First-principles data

| compound | space group | system | theory | static refractive index in the independent-particle approximation | long-wavelength birefringence in the independent-particle approximation | measured |
|---|---|---|---|---|---|---|
| YCr(BO3)2 | R-3 | gap: HSE06, wavelength: 589, thickness: 500 | r2SCAN+U with independent particles and HSE06's gap, at long wavelengths | 1.84 | 0.076 | - |
| SrCsP | P4/nmm | gap: HSE06, wavelength: 589, thickness: 500 | r2SCAN with independent particles and HSE06's gap, at long wavelengths | 2.35 | 0.018 | - |
| PdSeO3 | C2/m | gap: HSE06, wavelength: 589, thickness: 500 | r2SCAN+rVV10 with independent particles and HSE06's gap, at long wavelengths | 2.16 | 0.277 | - |
| ULi3O4 | I4/mmm | gap: HSE06, wavelength: 589, thickness: 500 | r2SCAN with independent particles and HSE06's gap, at long wavelengths | 1.90 | 0.101 | - |
| TlCu7P16 | P1 | gap: HSE06, wavelength: 589, thickness: 500 | r2SCAN with independent particles and HSE06's gap, at long wavelengths | 3.87 | 0.295 | - |
| Cu2BaO2 | I4_1/amd | gap: HSE06, wavelength: 589, thickness: 500 | r2SCAN with independent particles and HSE06's gap, at long wavelengths | 2.23 | 0.024 | - |
| Ga7InCu8O16 | P1 | gap: HSE06, wavelength: 589, thickness: 500 | r2SCAN with independent particles and HSE06's gap, at long wavelengths | 2.36 | 0.256 | - |
| Be2Si2AsP3 | C2 | gap: HSE06, wavelength: 589, thickness: 500 | r2SCAN with independent particles and HSE06's gap, at long wavelengths | 2.95 | 0.023 | - |
| CaLi2O2 | P-3m1 | gap: HSE06, wavelength: 589, thickness: 500 | r2SCAN with independent particles and HSE06's gap, at long wavelengths | 1.73 | 0.003 | - |
| hexagonal MnCsF3 | - | gap: HSE06, wavelength: 589, thickness: 500 | r2SCAN+U with independent particles and HSE06's gap, at long wavelengths | 1.56 | 0.002 | refractive index = 1.527 (powder, at 589 nm, in the basal plane, grain immersion) |
| Mg7HgZn8Si16As32 | I-4 | gap: own, wavelength: 589, thickness: 500 | r2SCAN with independent particles and r2SCANh's gap, at long wavelengths | 3.09 | 0.018 | - |
| Ga2InTe3 | C2/m | gap: HSE06, wavelength: 589, thickness: 500 | r2SCAN with independent particles and HSE06's gap, at long wavelengths | 2.99 | 0.031 | - |
| tetragonal ZrOS | P4/nmm | gap: HSE06, wavelength: 589, thickness: 500 | r2SCAN with independent particles and HSE06's gap, at long wavelengths | 2.94 | 0.048 | - |
| Cr7LaBa8F40 | P1 | gap: own, wavelength: 589, thickness: 500 | r2SCAN+U with independent particles and r2SCAN+U's gap, at long wavelengths | 1.62 | 0.020 | - |
| 2H-GaS | - | gap: HSE06, wavelength: 589, thickness: 500 | r2SCAN+rVV10 with independent particles and HSE06's gap, at long wavelengths | 2.49 | 0.048 | refractive index = 2.715 (at 633 nm) |
| inverse trirutile Cr2WO6 | P42/mnm | gap: own, wavelength: 589, thickness: 500 | r2SCAN+U with independent particles and r2SCAN+U's gap, at long wavelengths | 2.56 | 0.126 | - |
| ZnAs | Pbca | gap: HSE06, wavelength: 589, thickness: 500 | r2SCAN with independent particles and HSE06's gap, at long wavelengths | 3.86 | 0.324 | - |
| wolframite-type ScNbO4 | P2/c | gap: G0W0, wavelength: 589, thickness: 500 | r2SCAN with independent particles and G0W0's gap, at long wavelengths | 2.12 | 0.102 | - |
| Ca2PN3 | Cmce | gap: HSE06, wavelength: 589, thickness: 500 | r2SCAN with independent particles and HSE06's gap, at long wavelengths | 2.13 | 0.072 | - |
| Ga2ZnSiAs4 | I-42m | gap: HSE06, wavelength: 589, thickness: 500 | r2SCAN with independent particles and HSE06's gap, at long wavelengths | 3.23 | 0.015 | - |
| MnAlSiO5 | Pnnm | gap: HSE06, wavelength: 589, thickness: 500 | r2SCAN+U with independent particles and HSE06's gap, at long wavelengths | 1.74 | 0.118 | - |
| rutile SnO2 | - | gap: G0W0, wavelength: 589, thickness: 500 | r2SCAN with independent particles and G0W0's gap, at long wavelengths | 1.91 | 0.077 | refractive index = 1.9968 (rutile, tetragonal), size of the birefringence = 0.096 (cassiterite, at 589 nm, mean value, natural mineral) |
| bixbyite In2O3 | Ia-3 | gap: HSE06, wavelength: 589, thickness: 500 | r2SCAN with independent particles and HSE06's gap, at long wavelengths | 1.99 | 0.000 | refractive index = 1.95 (at 1250 nm) |